DFT-LDA run on orthorhombic ordered Ge0.25Si0.75 (Pmmn), (001) face, 16.4 Å film, hydrogen-capped finished: ionisation energy = 4.78 eV
DFT (PBEsol) run on Bi5SbSe3Te6, neutral missing Te atom (site 5 of 6) in a sheet, 30-atom cell, from the pure elements finished: defect formation enthalpy ΔHf = 1.56 eV
r2SCAN+rVV10 run on monoclinic Hf4PtS10 (C2/m) (remark: doubtful: it includes the strain energy of another functional's geometry) finished: ΔEf = -1.58 eV per atom
SG4 run on Ba2IrO3 (Immm), (010) surface, 8.0 Å film finished: calculated VBM–CBM gap = 0.00 eV
r2SCAN+D3(BJ) run on orthorhombic LaRh2Zn5 (Immm) finished: density of states within about 0.2 eV of the Fermi energy = 0.416 states/eV per atom
SevenNet-l3i5 (machine-learned potential) run on monoclinic CdSn5Te5S (Cm) finished: ΔEf = -0.31 eV per atom
r2SCAN meta-GGA run on monoclinic Pb5Sn3SSe7 (Pm), Ga atom occupying a Sn lattice site (next to 2 S and 4 Se), 1 in 6 finished: a-axis length = 7.470 Å, unit-cell parameter b = 4.298 Å, unit-cell edge length c = 14.29 Å, mean distance between the dopant and its 6 nearest neighbours = 3.045 Å, volume change per atom = -1.403 %
r2SCAN+rVV10 run on monoclinic ZrS2 (P21/m), (100) face, 14.4 Å film finished: ionisation energy = 6.29 eV [expt.: ZrS2 (P-3m1): ionisation energy = 6.9 eV (single crystal, (001) face, photoemission threshold)]